OsCrNb4B4 (space group P4/m) was studied in PET-OMat-S (machine-learned potential) (remark: without LO-TO splitting), where its top zone-centre optical mode equals 607 cm^-1. Cr5B3 (space group I4/mcm) (12 GPa) was studied in HSE06, where its density of states within about 0.4 eV of the Fermi energy equals 0.500 states/eV per atom. CrB2 (space group R-3m) (under biaxial strain of +2.4% in the (10-10) plane, other dimensions fixed) was studied in r2SCAN, where its density of states within about 0.2 eV of the Fermi energy equals 0.400 states/eV per atom, its strain energy per atom equals 20.70 meV/atom and its mean biaxial stress (tension positive) equals 16.93 GPa. Co2B (space group I4/mcm) (NSP calculation) was studied in PBEsol, where its a-axis length equals 4.918 angstrom, its c equals 4.094 angstrom, its calculated density equals 8.630 g/cc and its average distance from each atom to its closest neighbor equals 2.085 angstrom. When Co2B (I4/mcm) is measured, a = 5.006 Å (295 K, powder XRD). When Co2B (tetragonal, I4/mcm) is measured, the density is 8.05 g/cm³. Ti2Hf3S5Se5 (space group Cm) ((010) plane strained biaxially by -3%) was studied in r2SCAN+D3(BJ), where its strain energy per atom equals 12.62 meV/atom and its mean biaxial stress (tension positive) equals -3.133 GPa. Cd3Be2Se5 (space group Imm2) was studied in PBEsol, where its formation energy equals -0.61 eV atom⁻¹. Within PET-OMat-S (machine-learned potential), GaIn4As3Sb2 (space group Imm2) is found to have a formation energy of 0.02 eV atom⁻¹. NbAlSr2O6 (space group P4/mmm) (P4/mmm configuration, 67% heteroatomic pairs) was studied in MACE-MPA-0 (machine-learned potential), where its mean atomic volume equals 12.3 Å³/atom. Within SCAN+rVV10, pyrite-type MnTe2 (space group Pa-3) is found to have a density of states within about 0.4 eV of the Fermi energy of 0.421 states/eV per atom, a maximum local spin moment of 4.382 μ_B and a ΔE relative to R-3m of 73.49 meV/atom. Measurements on it find an ordered moment of 5 μB (cubic, for Mn, 4.2 K). Within r2SCAN, NaK3Cl8F4 (space group I4/mmm) is found to have a mean atomic volume of 23.1 Å³/atom. Sr4Al2C (space group I41/amd) (on the lattice of Sr4In2C) was studied in r2SCAN, where its density of states within about 0.4 eV of the Fermi energy equals 0.857 states/eV per atom. Within SCAN, Kr (space group Fm-3m) ((111) plane strained biaxially by +1%) (remark: doubtful) is found to have an orientationally averaged effective hole mass (harmonic average) of 3.009 mₑ.